| Compound | Symmetry | Case | measured | Functional | Result |
|---|---|---|---|---|---|
| BiTeCl | P-3m1, #164 | - | - | r²SCAN+rVV10 | volume 33.1 Å³ per atom |
| Ca2Pt2Zn | Immm | pair: Pt Zn | - | PET-MAD, in a cluster expansion on structures that the potential relaxed and DFT didn't | disordering temperature by a learned potential's cluster expansion 3450 K; share of antisites at 1000 K by a learned potential's cluster expansion 0.0 %; ordering energy by a learned potential's cluster expansion 117 meV per atom |
| AgRb2PS4 | Ibam, #72 | - | AgRb2PS4 (P-1): band gap 2.6 eV (298 K, diffuse reflectance) | hybrid DFT (HSE06) | calculated least direct gap 3.03 eV |
| MgSrN2 | P6_3/mmc, #194 | - | - | DFT (r2SCAN) | volume 13.7 Å³ per atom |
| Cr3S8 | R-3, #148 | - | - | DFT (r2SCAN) | largest atomic moment 2.68 μB; magnetisation 0.48 T; lead of parallel spins over the best other order 124 meV per magnetic atom |
| NaAlH4 | I41/a | - | density 1.28 g/cm³ (tetragonal) | DFT (PBE) | density 1.28 g/cm³; energy above competing phases -18 meV/atom; cohesive energy 2.40 eV/atom |
| chalcopyrite FeCuS2 | - | - | density 4.2 g/cm³ (chalcopyrite, approximate) | DFT (PBE) | density 4.24 g/cm³; energy above competing phases 24 meV/atom; cohesive energy 4.01 eV/atom; states at Fermi level 0.13 per eV per atom |
| VCsO2 | I-42d, #122 | start: HSE06 | - | spin-polarised G0W0@HSE06 (with PBE+U's spin-orbit coupling added) | band gap by G0W0 from HSE06 with spin-orbit coupling 3.34 eV; splitting of the conduction edge between the spins by G0W0 from HSE06 with spin-orbit coupling 0.00 eV; margin from the conduction edge up to the lowest empty d level by G0W0 from HSE06 with spin-orbit coupling 0.00 eV |
| Al4Pt4Ce | I4/mmm, #139 | - | - | DFT (r2SCAN) | volume 17.2 Å³ per atom |
| Fe3Na2O6 | P-1, #2 | - | - | DFT (r2SCAN) | volume 11.3 Å³ per atom |
| CN2S2Cl2 | Cmcm | - | - | r²SCAN+D4 | density 2.11 g/cm³; energy above competing phases 233 meV/atom |
| Sr2As2O3Se2 | C2/c | - | - | DFT (r2SCAN) | energy of formation -1.67 eV per atom |